compound & symmetry & theory & remark & average volume per atom [A^3/atom] & measured \\
\hline
Cu2NiLa & #160 & PET-OMat-S (machine-learned potential) & - & 18.2 & - \\
Al3Zn3Hf & #166 & DFT-PBEsol & - & 17.6 & - \\
CuCsF3 & #127 & CHGNet 0.3.0 (machine-learned potential) & - & 17.8 & - \\
Cu4Pd3In3Sn2 & Cm & DFT-PBEsol & - & 18.4 & - \\
Co4GaSe8 & F-43m & PET-OMat-S (machine-learned potential) & - & 20.2 & - \\
NiCu3AuZr & #160 & DFT-PBEsol & - & 13.4 & - \\
Al2Ru & #139 & revTPSS & - & 13.7 & - \\
ZnCu2SiS3Se & #8 & DFT-HSE06 & - & 19.0 & - \\
stannite GaCuZn2Se4 & - & PBE0 & - & 22.6 & - \\
Pt5Rh & #65 & DFT-PBEsol & - & 14.8 & - \\
ordered InP0.5Sb0.5 & #122 & PET-OMAD-S (machine-learned potential) & - & 29.5 & - \\
Mg2PtH4 & Fmmm & DFT-PBEsol & doubtful: it relaxed to a cell whose proportions differ from the given one's by over 8% & 8.8 & - \\
Sc3CoCu2 & Cmmm & SevenNet-0 (machine-learned potential) & - & 16.6 & - \\
Zr3Co & Cmcm & r²SCAN+rVV10 & - & 19.6 & volume 19.83 Å³/atom (diffraction) \\
PbMg2Ba2Ge & #74 & PET-OMAD-S (machine-learned potential) & - & 30.5 & - \\
Co2Ga2Sn & P-3m1 & MACE-MPA-0 (machine-learned potential) & - & 15.4 & - \\
PbLa2O5 & #55 & DFT-PBEsol & - & 13.9 & - \\
Ta2TiZr5N2 & #139 & DFT-HSE06 & - & 17.4 & - \\
SnGe & P21 & DFT-PBEsol & - & 25.1 & - \\
GaPd2Y & #62 & SevenNet-l3i5 (machine-learned potential) & - & 18.7 & - \\
HfCo2Al5 & I4/mmm & DFT-r2SCAN & - & 14.1 & - \\
Ti6C3N2 & #12 & PET-MAD-S 1.6 (machine-learned potential) & - & 10.8 & - \\
Mg4AuCu2Ga & C2/m & DFT-PBEsol & - & 16.4 & - \\
Zn5Au2Co & #139 & PET-OMat-S (machine-learned potential) & - & 14.7 & - \\
Ga3PAs2 & #20 & DFT-r2SCAN & - & 21.9 & - \\
MgCaF4 & #15 & r²SCAN+D4 & - & 12.2 & - \\
MoNb2 & #139 & DFT-PBEsol & - & 16.7 & - \\
Pt3Ag5Ta & #44 & EAM (force field) & - & 16.1 & - \\
In2Hf6N & #164 & DFT-PBEsol & - & 19.0 & - \\
γ-PdCl2 & - & r²SCAN+rVV10 & - & 21.7 & PdCl2 (Pnnm): volume 23.33 Å³/atom (diffraction) \\
ordered Ba0.25Sr0.75Po & #221 & DFT-PBEsol & - & 40.2 & - \\
CdFrI3 & #12 & DFT-r2SCAN & - & 49.8 & - \\